Calculated properties

Pt₂S₂Se₄Ti (Cm) was studied in PET-MAD-S 1.6+D3(BJ) (machine-learned potential), where its enthalpy of formation equals -0.75 eV/atom.
MoS₄V (Pmmn) was studied in LDA, where its enthalpy of formation equals -1.14 eV/atom.
Within rev-vdW-DF2, a sheet of BiIn2SbTe6 (Cm) (1 layer) (remark: doubtful: it includes the strain energy of another functional's geometry) is found to have an enthalpy of formation of -0.13 eV/atom.
Ge₁₈SiSn (Cm) was studied in PET-OMat-S (machine-learned potential), where its enthalpy of formation equals 0.01 eV/atom.
Within PBEsol, B₃Fe₂Ni (Cmcm) is found to have an enthalpy of formation of -0.41 eV/atom.
Within PBE, CaSi₄ (Fmmm) is found to have an enthalpy of formation of -0.06 eV/atom.
Within WC, As₃B₂In₄P₃ (Cm) (remark: doubtful: it includes the strain energy of another functional's geometry) is found to have an enthalpy of formation of -0.02 eV/atom.
NbSb₂ (C2/m) was studied in WC (remark: doubtful: it includes the strain energy of another functional's geometry), where its enthalpy of formation equals -0.27 eV/atom.
Within r2SCAN, a sheet of HgGeCl6 (remark: doubtful: it includes the strain energy of another functional's geometry) is found to have an enthalpy of formation of -0.81 eV/atom.
Within PET-OMat-S (machine-learned potential), SnGeSiN4 (P21/m) is found to have an enthalpy of formation of -0.28 eV/atom.
Within r2SCAN+D3(BJ), BiSbS3 (Cm) is found to have an enthalpy of formation of -0.37 eV/atom.
Within PBE+D3(BJ), an atomically thin sheet of BiSSbTe₂ (R3m) (1 monolayer) is found to have an enthalpy of formation of -0.12 eV/atom.
ScInN2 (Cm) was studied in SevenNet-0 (machine-learned potential), where its enthalpy of formation equals -0.83 eV/atom.
Within PBE, CrMoN₂ (P3m1) (remark: doubtful) is found to have an enthalpy of formation of -0.42 eV/atom.
Within PBE, ScGaAlInO6 (R3) is found to have an enthalpy of formation of -2.39 eV/atom.
hexagonal Pt₂Si was studied in PET-OMat-S (machine-learned potential), where its enthalpy of formation equals -0.62 eV/atom. Measurements on Pt2Si (I4/mmm) find a formation enthalpy of -190 kJ/mol (298.15 K, calorimetry).
BrNTi₂ (P6̄m2) was studied in RPBE (remark: doubtful: it includes the strain energy of another functional's geometry), where its enthalpy of formation equals -0.62 eV/atom.
TaNbC2 (P-6m2) was studied in r2SCAN (remark: doubtful: it includes the strain energy of another functional's geometry), where its enthalpy of formation equals -0.57 eV/atom.
Within PBE, CuMnSe₂ (R3̄m) is found to have an enthalpy of formation of -0.26 eV/atom.
Ag₃CaLi₂ (P3̄m1) was studied in PBE, where its enthalpy of formation equals -0.23 eV/atom.
Within PBE, NbO₅Ta (C2/m) (remark: doubtful: it includes the strain energy of another functional's geometry) is found to have an enthalpy of formation of -2.67 eV/atom.
Within r2SCAN, Al2CS (R3m) is found to have an enthalpy of formation of -0.62 eV/atom.
GaAlO3 (R-3) was studied in LDA (remark: doubtful: it includes the strain energy of another functional's geometry), where its enthalpy of formation equals -2.85 eV/atom.
Within PET-MAD-S 1.6 (machine-learned potential), SrCa3Mg8 (P3m1) is found to have an enthalpy of formation of -0.14 eV/atom.